Simulation summary

With r²SCAN, we obtain for SrFe12O19 (P63/mmc) (remark: without LO-TO splitting) a top zone-centre optical mode of 700 cm^-1. Experimentally, SrFe12O19 (hexagonal M-type hexaferrite, P63/mmc) has a highest zone-centre phonon of 734 cm⁻¹ (film, 300 K, Raman).

Calculations on 1T-zirconium(IV) selenide with vdW-DF2 (remark: without LO-TO splitting) yield a top zone-centre optical mode of 221 cm^-1.